DFT results

| crystal | space group | case | functional | remark | result | experiment |
|---|---|---|---|---|---|---|
| Li3SbS3 | R-3 | -2% biaxial strain in the (0001) plane | r2SCAN meta-GGA | - | electron effective mass 0.75 m0 | - |
| CClN | I4mm | - | SevenNet-0+D3(BJ) (machine-learned potential) | - | volume 23.9 Å3/atom | CClN (Pmmn): volume = 21.63 Å³/atom (diffraction) |
| RuCu3Al3 | R3m | - | r2SCAN meta-GGA | - | DOS within ~0.2 eV of EF 0.530 states/eV per atom | - |
| CsKO2 | C2/c | - | sX-LDA | - | calculated minimum direct band gap 3.240 eV | - |
| Fe5Ni6Al | Immm | - | r2SCAN meta-GGA | - | volume 11.3 Å3/atom | - |
| V5MnSi2 | P-4m2 | -0.75% uniaxial strain along [001] | r2SCAN meta-GGA | - | DOS within ~0.2 eV of EF 0.605 states/eV per atom; strain energy 0.990 meV per atom; uniaxial stress (tension positive) -3.269 GPa | - |
| MnFeIr2Co2Pb2 | P-4m2 | - | r2SCAN meta-GGA | - | volume 15.5 Å3/atom | - |
| MoCr4Zn | F-43m | - | optPBE-vdW | - | DOS within ~0.2 eV of EF 0.465 states/eV per atom | - |
| NbS | P63/mmc | started as wurtzite | HSE06 hybrid DFT | - | Fermi velocity averaged over the Fermi surface 5.374 10⁵ m/s | - |
| TaRuFeTl | F-43m | - | HISS | without LO-TO splitting | top zone-centre optical mode 255 cm⁻¹ | - |
| In2Ga2SSe5 | Cm | - | PBE0 | - | calculated band gap Eg 1.71 eV | - |
| UNI | - | ultrathin sheet | PBEsol+U | - | conduction band minimum below the vacuum level 3.88 eV | - |
| NbSn2Te3SSe2 | Cm | - | r2SCAN+D3(BJ) | - | a-axis lattice constant 14.50 angstrom; lattice constant b 3.859 angstrom; cell length c 9.640 angstrom; density 5.774 g cm⁻³; mean distance to the closest neighbouring atom 2.695 angstrom; β (conventional cell) 105.6 deg | - |
| MgAu5Ag2 | I4/mmm | +0.75% biaxial strain in the (100) plane | r2SCAN meta-GGA | - | cell length c 16.82 angstrom; density 14.62 g cm⁻³; mean distance to the closest neighbouring atom 2.876 angstrom; minimum distance from Ag to its nearest neighbors 2.877 angstrom; longest Ag bond length in the first coordination shell 2.982 angstrom; εzz (z normal to the (100) plane) -1.097 % | - |
| In3Ga2N3Sb2 | Imm2 | - | r2SCAN meta-GGA | - | DOS within ~0.2 eV of EF 0.183 states/eV per atom | - |
| Ir3AlCu2 | P4mm | - | r2SCAN meta-GGA | - | volume 13.3 Å3/atom | - |
| Co4CuIn | F-43m | - | MS-PBEl | - | DOS within ~0.2 eV of EF 0.986 states/eV per atom; spin polarisation of the electronic states near the Fermi level -61.83 %; maximum local spin moment 1.726 μ_B | - |
| PtNi | Pmmn | +1% uniaxial strain along [001] | EAM (force field) | - | strain energy 0.408 meV per atom; uniaxial stress (tension positive) 1.012 GPa | - |
| CdGeCl6 | R-3 | - | HSE06 hybrid DFT | - | calculated minimum direct band gap 3.027 eV; arithmetic mean of the Voigt and Reuss shear moduli 14.38 GPa; Hill Young's modulus EH 36.54 GPa; elastic constant C11 39.76 GPa; elastic constant C12 12.42 GPa; elastic constant C13 20.34 GPa | - |
| Nb5TaC3N3 | P3m1 | - | PET-OMat-S (machine-learned potential) | - | arithmetic mean of the Voigt and Reuss shear moduli 162.2 GPa; Hill Young's modulus EH 410.0 GPa; elastic constant C11 503.4 GPa; elastic constant C12 170.1 GPa; elastic constant C13 150.9 GPa; elastic constant C33 673.8 GPa | - |
| Ba2In | P-62m | - | HSE06 hybrid DFT | - | elastic constant C11 11.32 GPa; elastic constant C12 27.56 GPa; elastic constant C13 10.96 GPa; elastic constant C33 29.47 GPa; elastic constant C44 12.96 GPa | - |
| PtCo5Al6 | Cmmm | - | GGA-PBEsol | - | volume 11.8 Å3/atom | - |
| Be2Cd3Se4Te | Imm2 | - | mBEEF | doubtful: it includes the strain energy of another functional's geometry | formation energy per atom -0.62 eV per atom | - |
| SrCdCu2As2 | P-3m1 | - | PET-MAD-S 1.6 (machine-learned potential) | - | elastic constant C11 144.8 GPa; elastic constant C12 52.00 GPa; elastic constant C13 41.98 GPa; elastic constant C33 75.54 GPa; elastic constant C44 3.44 GPa | - |
| SrZn2Sn2 | P21/m | - | OFR2 | - | DOS within ~0.2 eV of EF 0.180 states/eV per atom | - |
| PdTe5 | C2/m | +1% biaxial strain in the (001) plane | r2SCAN meta-GGA | - | DOS within ~0.2 eV of EF 0.132 states/eV per atom; strain energy 0.864 meV per atom; direction-averaged in-plane stress σip (positive for tension) 0.500 GPa | - |
| CaBiSe2Br | C2/m | - | HSE06 hybrid DFT | - | calculated minimum direct band gap 2.563 eV | - |
| TiTa2Ge6 | C222 | +0.8% uniaxial strain along [001] | r2SCAN meta-GGA | - | calculated band gap Eg 0.00 eV | - |
| Pb2SnHf3O9 | Cmmm | - | MACE-MPA-0 (machine-learned potential) | - | softest optical mode frequency at q = 0 (negative if unstable) -135.9 cm⁻¹ | - |
| Sc3TlC | Pm-3m | - | r2SCAN meta-GGA | - | polycrystalline longitudinal sound velocity 5.990 km/s; polycrystalline transverse sound velocity 3.783 km/s; Debye temperature derived from elastic moduli 466.4 K | - |
| Al7N2P5 | I-4m2 | - | AM05 | - | electron effective mass 0.24 m0 | - |
| Sc5PTe4 | Immm | - | GGA-PBEsol | - | Debye temperature derived from elastic moduli 299.4 K | - |